Computed values

Task: estimate the r2SCAN0 result for AlPO4 (P21).
Answer: volume 15.4 A^3/atom
As measured, AlPO4 (P3221) has a volume of 12.88 Å³/atom (298 K, diffraction).

Q: What does r²SCAN give for Ca4Y4Mn2Fe2GaZr3O24 (Cc, No. 9)?
A: The shear modulus is 88 GPa and the modulus of elasticity is 226 GPa.

Q: What does r²SCAN give for V4MnNiIrSn (R3m, No. 160)?
A: The computed energy gap is 0.00 eV.

Q: What does r²SCAN give for Ti4AlC3 (P6_3/mmc, No. 194)?
A: The bulk modulus K is 183 GPa.

Q: What does diffusion Monte Carlo on cohesion (with LDA's fixed nodes, against r2SCAN+rVV10) give for RbH2SeI (Pmma)?
A: The cohesive energy correction ΔE_coh from diffusion quantum Monte Carlo is -0.01 eV/atom.

Task: estimate the r²SCAN result for Ni7Fe10TiO24 (C2/m, No. 12).
Answer: volume 10.1 A^3/atom

Q: What does r²SCAN give for SrW2O7 (P1, No. 1)?
A: The volume is 14.3 A^3/atom.

Q: What does r2SCAN+U give for Sr4NiO5 (R-3m, No. 166) (remark: the magnetic order is undecided)?
A: The maximum local moment m_max is 1.70 Bohr magnetons, the magnetization is 0.15 T and the energetic preference for ferromagnetism over the lowest-lying alternative ordering is 0.0 meV per magnetic atom.

Task: estimate the r²SCAN result for ZnTaN2 (Pmma, No. 51) (no spin).
Answer: volume 13.5 A^3/atom

Q: What does r2SCAN+DMFT at 600 K with a fixed double counting, paramagnetic give for MgFe2Ni3Sb3 (Imm2) (double counting: fixed, bands: r2scan, kelvin: 600)?
A: The band gap of the paramagnetic state from DMFT is 0.0 eV, the maximum persistent local magnetic moment along one axis in the paramagnetic state (DMFT) is 2.69 Bohr magnetons and the largest single-axis instantaneous local moment from dynamical mean-field theory is 2.86 Bohr magnetons.

Task: estimate the HSEsol result for Ge (germanium) (P4_32_12, No. 96).
Answer: net spin moment 0.00 μ_B/atom

Task: estimate the r²SCAN result for Zr6MnRu3Al2O2 (Imm2, No. 44).
Answer: shear modulus 87 GPa and modulus of elasticity 223 GPa

Q: What does r2SCAN+U give for Cu3NiO4 (P-1, No. 2)?
A: The maximum local moment m_max is 1.64 Bohr magnetons, the magnetization is 0.05 T and the energetic preference for ferromagnetism over the lowest-lying alternative ordering is -33 meV per magnetic atom.

Task: estimate the r2SCAN+rVV10 result for In2SnO4 (I4/mmm).
Answer: volume 14.9 A^3/atom

Q: What does r²SCAN give for Mg2ZrO3 (P63/mmc)?
A: The enthalpy of formation is -2.69 eV/atom.

Task: estimate the r2SCAN+U result for LaCu3AlReTc2O12 (P-1, No. 2).
Answer: volume 10.5 A^3/atom